First-principles data

We ran r2SCAN+D3(BJ) on CdI2-type nickel(IV) oxide (-0.75% strain applied along the [11̄00] axis) and found that its frequency of the lowest Γ-point optical mode (negative values denote imaginary frequencies) is 530.5 1/cm, its lattice thermal conductivity (κxx + κyy + κzz)/3 at 300 K is 259.4 W/m-K, its phonon thermal conductivity perpendicular to the c-axis at 300 K is 387.2 W/m-K, its c-axis lattice thermal conductivity at 300 K is 3.892 W/m-K and its lattice thermal conductivity (κxx + κyy + κzz)/3 at 300 K with one isotope per element is 316.5 W/m-K.
When PdIr₄ (No. 87) is calculated with PBEsol+DMFT, the maximum dynamically screened moment of a d shell in the paramagnetic state is 0.050 μ_B, the largest instantaneous d-shell magnetic moment is 0.844 μ_B and the mass enhancement factor is 1.016.
In experiments on unstrained Sc2Si2O7 (C2/m), the volume is 11.47 Å³/atom (diffraction). When thortveitite (scandium pyrosilicate) (biaxially strained by -1.2% in the (001) plane) is calculated with r2SCAN meta-GGA, the atomic volume is 11.4 Å3/atom.
When Ru₂WNbTa₂ (No. 65) (-3% strain applied along the [001] axis) is calculated with HSE06 hybrid DFT, the computed energy gap is 0.00 eV.
We ran HSE06 hybrid DFT on In3GaSbAs3 (Amm2) (+1.2% biaxial strain in the (100) plane) and found that its computed energy gap is 0.23 eV.
We ran r2SCAN meta-GGA on double perovskite Ba2ScNbO6 (Fm-3m) and found that its atomic volume is 14.0 Å3/atom.
When defect chalcopyrite cadmium aluminum sulfide (No. 82) is calculated with DFT (PBEsol), the arithmetic mean of the Voigt and Reuss shear moduli is 22.27 GPa, the polycrystalline Young's modulus (Hill) is 56.54 GPa, the elastic tensor component C11 is 59.82 GPa, the elastic tensor component C12 is 27.19 GPa, the elastic tensor component C13 is 34.40 GPa and the elastic tensor component C33 is 56.69 GPa.
Experimentally, GaY3O6 (Cmc21) at ambient pressure has a band gap of 5.49 eV (powder, UV-visible absorption). We ran HSE06 hybrid DFT on GaY₃O₆ (No. 36) (P = 8 GPa) and found that its computed energy gap is 5.67 eV.
When Ba6HfO8 (Fm-3m) is calculated with PET-MAD-S 1.6+D3(BJ) (machine-learned potential), the lattice thermal conductivity (κxx + κyy + κzz)/3 at 300 K is 1.659 W/m-K and the lattice thermal conductivity (κxx + κyy + κzz)/3 at 300 K with one isotope per element is 1.661 W/m-K.
When Fr₂AsCl₅ (No. 107) is calculated with r2SCAN meta-GGA, the static relative permittivity is 6.7.
When Bi₂Ru₂ZrHf (No. 115) is calculated with PET-OMAD-S (machine-learned potential), the elastic tensor component C44 is 20.50 GPa, the polycrystalline Poisson's ratio ν (Hill average) is 0.398, the longitudinal sound speed in the polycrystalline material is 3.821 km/s, the S-wave velocity of the polycrystalline material is 1.576 km/s and the Debye temperature derived from elastic moduli is 191.1 K.
When KHS (P21/m) is measured, a = 4.306, b = 4.91, c = 6.538 Å (4 K, neutron powder diffraction, on the paper's own axes). When KHS (hexagonal, R-3m) is measured, the density is 1.69 g/cm³ (298 K). We ran r2SCAN meta-GGA on potassium bisulfide (KHS) (No. 11) and found that its lattice parameter b is 4.930 angstrom, its unit-cell parameter c is 6.588 angstrom, its volumetric mass density is 1.726 g/cm^3, its nearest-neighbor distance averaged over all atoms is 1.874 angstrom and its lattice angle β of the conventional cell is 100.9 °.
We ran r2SCAN meta-GGA on AlB₂N₃ (No. 186) (P = 8 GPa) and found that its computed direct band gap is 5.782 eV.
We ran r2SCAN meta-GGA on TlMgRbF₄ (No. 107) (biaxially strained by -1.2% in the (001) plane) (remark: without LO-TO splitting) and found that its highest-frequency Γ mode without LO–TO splitting is 476 1/cm.
When Co₂Pt₅Ni (No. 139) is calculated with vdW-DF-cx, the magnetization M is 0.79 Bohr magnetons per atom.
We ran r2SCAN+D3(BJ) on indium(II) sulfide (InS) (No. 166) (+1.5% shear, axes [112̄0] and [0001]) and found that its energy difference ΔE with respect to the unstrained lattice is 0.195 meV per atom and its shear stress is 0.157 GPa.
When Ca3Al2O6 (Pa-3) is measured, the refractive index is 1.71 (at 589 nm, 298 K). We ran r2SCAN+D3(BJ) on C3A (Ca₃Al₂O₆) (No. 139) and found that its frequency of the lowest Γ-point optical mode (negative values denote imaginary frequencies) is 131.9 1/cm, its mean high-frequency relative permittivity is 3.381, its long-wavelength refractive index n∞ averaged over polarisation directions is 1.839 and its birefringence Δn (ne − no) is 0.029.
When MgIn2Se4 (P-42m) is calculated with r2SCAN meta-GGA, the elastic tensor component C33 is 44.47 GPa, the elastic tensor component C44 is 23.75 GPa, the polycrystalline Poisson's ratio ν (Hill average) is 0.284, the longitudinal sound speed in the polycrystalline material is 3.515 km/s, the S-wave velocity of the polycrystalline material is 1.930 km/s and the Debye temperature derived from elastic moduli is 209.3 K.
We ran DFT (PBEsol) on Sc2RuZn2 (I4/mmm) and found that its ρλ along the c-axis is 10.88 10⁻¹⁶ Ω m², its polycrystalline Poisson's ratio ν (Hill average) is 0.271, its longitudinal sound speed in the polycrystalline material is 5.296 km/s, its S-wave velocity of the polycrystalline material is 2.967 km/s and its Debye temperature derived from elastic moduli is 386.0 K.
We ran BEEF-vdW on Ru₄S₃OCl₄ (No. 156) (remark: doubtful: it relaxed to a cell whose proportions differ from the given one's by over 8%) and found that its density of electronic states g(E) within roughly 0.4 eV on either side of the Fermi level is 0.795 states/eV per atom, its electron spin polarization in an energy window around EF is -16.14 % and its maximum local spin moment is 0.437 μ_B.
When silicon(II) sulfide (SiS) (No. 36) (+3% biaxial strain parallel to (010), zero out-of-plane strain) is calculated with DFT-LDA (remark: doubtful: the cell's symmetry or starting geometry may have kept it from a lower structure), the density of electronic states g(E) within roughly 0.2 eV on either side of the Fermi level is 0.058 states/eV per atom, the energy difference ΔE with respect to the unstrained lattice is 16.57 meV per atom and the average in-plane stress (σxx + σyy)/2 (tensile > 0) is 3.820 GPa.
We ran optB88-vdW on SnCrGe (No. 107) and found that its density of electronic states g(E) within roughly 0.4 eV on either side of the Fermi level is 0.626 states/eV per atom and its E_mix (ref. CrSn₂ and CrGe₂, both I4/mmm) is -2.559 meV per atom.
We ran DFT (PBEsol) on NiCrF6 (R-3) and found that its enthalpy of formation is -2.17 eV/atom.
We ran HSE06+D3(BJ) on H₄SnP₂F₂ (No. 12) and found that its atomic volume is 14.1 Å3/atom.